[vdW-DF3-opt2] SnGeS3 (space group P21/c): lattice constant a = 7.208 Å, lattice constant b = 10.070 Å, lattice constant c = 6.890 Å, cell angle β = 105.08 degrees; vs experiment: b = 10.22, c = 6.873 Å (on the paper's own axes)
[RPBE] C14 HfMn2: lattice constant a = 4.989 Å, lattice constant c = 8.216 Å; vs experiment: a = 5.007, c = 8.237 Å (MgZn2 type (C14))
[RPBE] LaVI5O16 (space group P21/c): lattice constant a = 7.996 Å, lattice constant b = 18.680 Å, lattice constant c = 13.168 Å, cell angle β = 123.31 degrees
[r²SCAN+D4] ZnSO4·7H2O (space group P212121): lattice constant a = 6.674 Å, lattice constant b = 11.751 Å, lattice constant c = 11.892 Å